rhombohedral Bi$_2$Se$_3$ (No. 166) by revTPSS => volume 29.6 Å³ per atom [lab value: volume = 28.38 Å³/atom (diffraction)]
Na$_2$In$_2$GeS$_6$ (No. 9) by r²SCAN+D4 => volume 25.2 Å³ per atom [lab value: volume = 25.07 Å³/atom (293 K, diffraction)]
CaAlSiN3 (Cc) by r²SCAN => volume 11.7 Å³ per atom
SmBiW$_2$O$_9$ (No. 62) by HSE => volume 14.2 Å³ per atom [lab value: volume = 14.09 Å³/atom (293 K, diffraction)]